formula, space group, functional, remark, result, lab value
tetragonal magnesium lanthanum palladium germanide MgLaPd₂Ge, "I4̄m2, No. 119", HSE06, -, lowest zone-center optical phonon frequency (negative if imaginary) 65.42 cm-1, -
In2GaAsP2, I-4m2, PET-MAD-S 1.6 (machine-learned potential), without LO-TO splitting, highest-frequency Γ mode without LO–TO splitting 336 cm-1, -
tetragonal calcium lanthanum aluminum oxide CaLa₂AlO, "P4/mmm, No. 123", HSE12s, -, density of electronic states g(E) within roughly 0.2 eV on either side of the Fermi level 0.411 states/eV per atom; GH 43.48 GPa; modulus of elasticity (Hill average) 107.1 GPa; elastic stiffness coefficient c11 133.6 GPa; elastic stiffness coefficient c12 30.59 GPa; elastic stiffness coefficient c13 42.32 GPa, -
BaLa3Pd, I4mm, PBEsol, -, ρ × λ parallel to the c axis 22.09 10⁻¹⁶ Ω m², -
CdSe, P6222, Stillinger-Weber (force field), -, mean atomic volume 27 Å³/atom, CdSe (P63mc): volume = 28.05 Å³/atom (diffraction)
orthorhombic barium strontium cadmium sulfide Ba₂SrCdS₄, "Cmmm, No. 65", HSE06, -, calculated electronic band gap 2.3 eV, -
orthorhombic hafnium ruthenium iron silicide HfRuFeSi, "Imm2, No. 44", PBEsol, -, mean atomic volume 13 Å³/atom, -
rhombohedral AgAuTlBiCl₆, "R3, No. 146", HSE06, doubtful: it includes the strain energy of another functional's geometry, ΔE_mix vs. R3 Ag₂TlBiCl₆ and R3 Au₂TlBiCl₆ 16.25 meV atom⁻¹, -